Simulation summary

According to DFT-HSE06, Te substituting for S (2-fold site) in CuPS3 (space group P42/mnm) (1 in 24) has an energy of substitution of 0.8 eV. At the rVV10 level, the V<sub>Te</sub> (q = 0) defect (site 7 of 7) in trigonal ordered WS<sub>0.25</sub>Te<sub>1.75</sub> (space group P3m1, trigonal) (simulation box of 36 atoms) shows a computed gap between the highest occupied and lowest unoccupied levels of 0.000 eV. According to BEEF-vdW, rhombohedral BaAgZn<sub>2</sub> intermetallic (space group R-3m, rhombohedral) has an electronic density of states near the Fermi level (within about 0.4 eV) of 0.694 states/eV per atom. According to DFT-PBEsol, Pt substituting for Rh in Sr5RhAg2 (space group P-1) (1 in 4) has an electronic density of states near the Fermi level (within about 0.4 eV) of 0.608 states/eV per atom. According to DFT (LDA), a (110) slab of tetragonal iridium copper oxide IrCuO<sub>4</sub> (space group I4<sub>1</sub>md, tetragonal) (film thickness 8.8 Å) has an E<sub>vac</sub> − E<sub>F</sub> of 6.9 eV. According to DFT-r2SCAN, the (11-20) surface of In2Al2PAs3 (space group P3m1) (8.2 Å film) has an IP of 5.5 eV. According to TASK, AlGa2S3 (space group Cm) has a computed energy band gap of 2.8 eV. According to r²SCAN+SOC, the V<sub>C</sub> (q = 0) defect (site 6 of 8) in rhombohedral TaSiC<sub>2</sub> (space group R3m, rhombohedral) (simulation box of 48 atoms) has an electronic density of states near the Fermi level (within about 0.4 eV) of 0.254 states/eV per atom. According to DFT-HSE06, tetragonal Ag<sub>4</sub>Zn<sub>3</sub> intermetallic (space group I4/mmm, tetragonal) has a computed energy band gap of 0.0 eV. According to PET-OMat-S (machine-learned potential), orthorhombic Co<sub>2</sub>PtCu<sub>2</sub>Al<sub>3</sub> intermetallic (space group Pmm2, orthorhombic) has an atomic volume of 13 Å^3/atom. According to r²SCAN+rVV10, a (11-20) slab of rhombohedral indium nickel oxide InNiO<sub>3</sub> (space group R3c, rhombohedral) (film thickness 5.2 Å) has an E<sub>vac</sub> − E<sub>CBM</sub> of 6.0 eV. According to DFT-PBEsol, the Fe<sub>Ir</sub> defect in monoclinic calcium iridium germanide Ca<sub>3</sub>Ir<sub>2</sub>Ge<sub>4</sub> (space group C2/m, monoclinic) (1/8 substitution) has a length of lattice vector a of 10.87 Å, a b-axis length of 4.284 Å, a lattice parameter c of 8.111 Å, an average of the 4 shortest interatomic distances from the doping site of 2.335 Å and a relative variation of the volume per atom of -0.625 %. According to rMS-RPBEl, the Sn<sub>Sb</sub> (q = 0) defect (site 2 of 3) in triclinic barium tin antimonide Ba<sub>2</sub>Sn<sub>2</sub>Sb<sub>3</sub> (space group P-1, triclinic) (supercell size: 28 atoms, reference: pure elements) (remark: doubtful: it includes the strain energy of another functional's geometry) has a ΔE<sub>f</sub> of 0.2 eV. At the DFT-HSE06 level, the V<sub>F</sub> (q = 0) defect (11-fold site) in orthorhombic Pb<sub>4</sub>F<sub>7</sub>I (space group Cmcm, orthorhombic) (simulation box of 24 atoms) shows a computed largest gap near E<sub>F</sub> of 2.160 eV, a computed gap between the highest occupied and lowest unoccupied levels of 0.934 eV, a total spin magnetic moment of the cell of 1 μ_B and a largest single-site spin moment (m<sub>max</sub>) of 0.076 μ_B. At the WC level, a (0001) slab of rhombohedral La<sub>4</sub>Zn<sub>2</sub>In intermetallic (space group R-3m, rhombohedral) (film thickness 8.4 Å) shows an electronic density of states near the Fermi level (within about 0.2 eV) of 1.440 states/eV per atom. At the DFT-HSE06 level, monoclinic BaBiO<sub>3</sub> (space group C2/m, monoclinic) shows an atomic volume of 16 Å^3/atom. Measurements on BaBiO3 (C2/m) find a volume of 16.51 Å³/atom (diffraction). At the SOGGA level, hexagonal palladium tin telluride Pd<sub>6</sub>SnTe<sub>2</sub> (space group P-62m, hexagonal) shows an electronic density of states near the Fermi level (within about 0.2 eV) of 0.431 states/eV per atom. According to DFT-r2SCAN, triclinic silver tin fluoride AgSnF<sub>6</sub> (space group P-1, triclinic) has a length of lattice vector a of 5.162 Å, a b-axis length of 5.167 Å and a lattice parameter c of 5.672 Å. When it is measured, a = 5.204, b = 5.253, c = 5.632 Å (powder, on the paper's own axes). At the DFT-HSE06 level, the V<sub>Pd</sub> (q = 0) defect (site 5 of 5) in tetragonal Y<sub>3</sub>Pd<sub>12</sub>Bi intermetallic (space group P4/mmm, tetragonal) (simulation box of 32 atoms) shows an electronic density of states near the Fermi level (within about 0.4 eV) of 0.245 states/eV per atom. According to DFT-HSE06, Hf substituting for La in CsRbLa2O4 (space group P-6m2) (1 in 8) has a computed largest gap near E<sub>F</sub> of 4.184 eV and a computed gap between the highest occupied and lowest unoccupied levels of 0.000 eV. At the N12 level, the Ti<sub>Ga</sub> defect in tetragonal lithium zinc gallium selenide LiZn<sub>2</sub>GaSe<sub>4</sub> (space group I-42m, tetragonal) (1/4 substitution) shows a total spin magnetic moment of the cell of 1.001 μ_B and a largest single-site spin moment (m<sub>max</sub>) of 0.812 μ_B. At the AM05 level, the (100) surface of TiPtAu (space group P4/nmm) (10.1 Å film) shows an E<sub>vac</sub> − E<sub>F</sub> of 3.9 eV. At the DFT-PBEsol level, a (110) slab of cubic ScIrBi intermetallic (space group F-43m, cubic) (film thickness 11.3 Å) shows an E<sub>vac</sub> − E<sub>F</sub> of 4.0 eV. According to DFT-PBEsol, Ge substituting for As in LaPdAs (space group P63/mmc) (1 in 8) has an energy of substitution of 0.9 eV.